Simulation summary

Calculations on ordered Ta₀.₅Nb₀.₅B₂ [Immm] with PBE yield a D_calc of 9.486 g/cm³, a mean nearest-neighbour distance of 2.008 angstrom, a length of lattice vector a of 3.106 angstrom, a b lattice parameter of 5.373 angstrom, a unit-cell parameter c of 6.652 angstrom and an average bond length from Ta to its 12 closest atoms of 2.445 angstrom.
Calculations on the (001) tetragonal CaWO₄ surface (film 8.6 angstroms in thickness) with PBE yield an ionization potential of 7.63 eV.
With PBEsol, we obtain for LiAgF₂ [Pmn2₁] a computed direct band gap of 1.583 eV.
Calculations on the (010) Ge₄Si₃C surface [Cm] (film 9.4 angstroms in thickness) with LDA (remark: doubtful: it includes the strain energy of another functional's geometry) yield a surface energy of 1.05 J/m^2.
With PBEsol0, we obtain for a neutral missing O atom (V_{O}) (site 4 of 6) in LaGd₃O₆ [Pm] (simulation box of 30 atoms) a computed max. energy gap near E_F of 3.259 eV, a computed occupied-unoccupied gap of 2.237 eV, a total spin moment m_s of the cell of 63 μ_B and a maximum spin magnetic moment on a single atom of 6.860 μ_B.
Calculations on ordered Si₀.₂₅Ge₀.₇₅ [Cm] with MACE-MPA-0 (machine-learned potential) yield an atomic volume of 23.7 Å3/atom.
Calculations on N incorporated on the S sublattice (N_{S}) (site 4 of 4) in MoSTe [P3m1] (25% N doping) with LDA (remark: doubtful) yield a total spin moment m_s of the cell of 0.265 μ_B and a maximum spin magnetic moment on a single atom of 0.102 μ_B.
Calculations on the (0001) trigonal Te surface [P3₁21] (film 6.0 angstroms in thickness) with HSE03 yield an ionization potential of 5.50 eV. In the lab, Te (P3121) shows an ionisation energy of 4.9 eV (sum of gap and electron affinity).
With rev-vdW-DF2, we obtain for ordered SnS₀.₇₅Se₀.₂₅ [Pm] a computed band-gap energy of 0.69 eV. As measured, SnS0.75Se0.25 (alloy, orthorhombic, Pnma) has a smallest direct gap of 1.2 eV (film, UV-Vis transmission).
With LDA, we obtain for ordered W₀.₂₅Mo₀.₇₅Te₀.₂₅SSe₀.₇₅ [Pm] a computed band-gap energy of 0.76 eV.
With PBEsol, we obtain for Li₄BaP₂ [I4₁/amd] a bulk elastic modulus of 30 GPa.
Calculations on β-quartz GeO₂ with PBE yield an atomic volume of 16.8 Å3/atom. Experiment gives GeO2 (P42/mnm) a volume of 9.23 Å³/atom (diffraction).
Calculations on the (11-20) Pb₃S₂Se surface [P-3m1] (film 6.3 angstroms in thickness) with LDA yield a mean nearest-neighbour distance of 2.856 angstrom, a film thickness measured between the outermost atomic centers of 4.141 angstrom and a minimum interatomic distance of 2.834 angstrom.
Calculations on Si [Ia-3] with PBE yield a length of lattice vector a of 6.656 angstrom. Experimentally, it has a = 6.636 Å (bc8).
With r2SCAN, we obtain for the (100) tetragonal CsO₂ surface (film 11.2 angstroms in thickness) a vacuum work function of 3.86 eV.
With PBE0, we obtain for LaLuO₃ [P3m1] a computed max. energy gap near E_F of 6.112 eV and a computed occupied-unoccupied gap of 6.112 eV. In the lab, LaLuO3 (perovskite, Pnma) shows an optical gap of 5.6 eV.